## ordered Ge0.5Si2.5N4 (I-4, #82), biaxially strained by +1.6% in the (001) plane
PBEsol results
a-axis lattice constant: 6.604 angstrom
c: 6.431 angstrom
density: 3.849 g/cm^3
avg. NN distance r_NN: 1.759 angstrom
minimum distance from Si to its nearest neighbors: 1.744 angstrom
longest Si–X distance (X = first-shell neighbor): 1.772 angstrom

## rock-salt NaCl (Fm-3m), at 1 GPa
PET-OMat-S+D3(BJ) (machine-learned potential) results
cell volume per atom: 21 Å^3/atom
measured: NaCl (Fm-3m) at ambient pressure: volume = 22.19 Å³/atom (diffraction)

## GaAl2SbAs2 (I-4m2, #119), under 2 GPa pressure
PBE results
(V − V_0)/V_0: -3.161 %

## tetragonal PbVO3, AFM, alternating (110) planes
PBE+D3(BJ) results
highest spin moment of any atom: 0.913 Bohr magnetons

## 2H-WSe2 (P63/mmc)
PBE0 results
calculated E_g: 2.2 eV
measured: band gap = 1.3 eV (2H, time-resolved ARPES)

## platinum (Fm-3m, #225), under 12 GPa pressure
r2SCAN results
average DOS within approximately ±0.2 eV of the Fermi level: 1.650 states/eV per atom
⟨v_F⟩: 4.610 10⁵ m/s
m.p.: 2194 K
measured: Pt (fcc, Fm-3m) at ambient pressure: melting point = 1774 °C, or 2047 K

## ordered Sn0.5Ge0.5Te (R-3m, #166), biaxially strained by +1.6% in the (0001) plane
r2SCAN results
E_strained − E_unstrained: 3.659 meV atom⁻¹
⟨σ_∥⟩ (tension positive): 1.288 GPa

## Ti4VCrC4 (C2/m)
r2SCAN results
average DOS within approximately ±0.2 eV of the Fermi level: 0.577 states/eV per atom

## CaSc2Si2 (P4mm, #99)
PBEsol results
remark: doubtful: the gap is so narrow that the bands may be crossed or inverted
calculated E_g: 0.1 eV

## Sn3SiC4 (P-43m), P-43m order
PBEsol results
calculated E_g: 1.6 eV

## AgAu2Sn (Pmm2), +3.6% uniaxial strain along [010]
r2SCAN results
cell volume per atom: 19 Å^3/atom

## Ba4HfSnO8 (C2/m, #12)
LDA results
density: 7.217 g/cm^3
avg. NN distance r_NN: 2.218 angstrom
a-axis lattice constant: 13.89 angstrom
b lattice parameter: 4.119 angstrom
c: 8.202 angstrom
lattice angle β of the conventional cell: 107.2 °